Simulation summary

B3LYP run on alpha-IrNa2O3 finished: m_spin(Ir) = 0.48 Bohr magnetons; vs measured: ordered moment 0.22 μB (for Ir, zigzag order, neutron diffraction)
PBE run on BaIrO3 in Pm-3m finished: m_spin(Ir) = 0.00 Bohr magnetons
RPBE run on CsCl-type IrLu finished: m_spin(Ir) = 0.00 Bohr magnetons
B3LYP run on CaIrO3 in Cmcm finished: m_spin(Ir) = 0.47 Bohr magnetons
revPBE+D3 run on alpha-IrLi2O3 in C2/m finished: m_spin(Ir) = 0.47 Bohr magnetons; vs measured: ordered moment 0.4 μB (for Ir, 5.9 K, neutron powder diffraction)
revPBE run on IrO2 in P42/mnm finished: m_spin(Ir) = 0.00 Bohr magnetons
r2SCAN run on B2 IrY finished: m_spin(Ir) = 0.23 Bohr magnetons
PBE run on HoIr in Pm-3m (remark: 4f moments left out) finished: m_spin(Ir) = 0.00 Bohr magnetons